Calculations on trigonal Nb5MoC3O3 (No. 156) (in the Nb5MoC3N3 lattice) with r2SCAN yield a calculated band gap of 0.00 eV.

Calculations on orthorhombic Ca3PbF8 (No. 65) (biaxial ε∥ = +3%, (001) plane) with PBEsol yield a calculated band gap of 4.80 eV.

With r2SCAN+rVV10, we obtain for TiN (in the VN lattice) a calculated band gap of 0.00 eV. Experiment gives unstrained TiN (rock-salt (B1), Fm-3m) a band gap of 0 eV (a metal, no gap).

With GW (G₀W₀@PBE), we obtain for cubic BaZrO3 (No. 221) (in the BaTiO3 lattice) a calculated band gap of 4.97 eV. When unstrained BaZrO3 (cubic perovskite, Pm-3m) is measured, the band gap is 5.3 eV.

With PBE0, we obtain for trigonal Sc2Ge2Se5 (No. 164) a calculated band gap of 1.86 eV.

With GW (G₀W₀@PBE), we obtain for trigonal AlBN2 (No. 156) a calculated band gap of 5.40 eV.

Calculations on tetragonal KSb2NbO6 (No. 99) with GW (G₀W₀@PBE) yield a calculated band gap of 1.51 eV.

With rev-vdW-DF2, we obtain for monoclinic SiI3 (No. 12) (in the SiBr3 lattice) a calculated band gap of 1.88 eV.

With WC, we obtain for cubic ZnCd3O4 (No. 215) a calculated band gap of 0.00 eV. Experiment gives ZnCd3O4 (alloy, Fm-3m) an optical gap of 2.8 eV.

Calculations on hexagonal NiCu (No. 187) with PBE yield a calculated band gap of 0.00 eV.

With PBE0, we obtain for monoclinic SnGeBi4S8 (No. 12) a calculated band gap of 1.66 eV.

Calculations on ReO3-type WO3 with PBE0 yield a calculated band gap of 2.16 eV. In the lab, WO3 (phase not stated) shows a band gap of 2.8 eV (orthorhombic).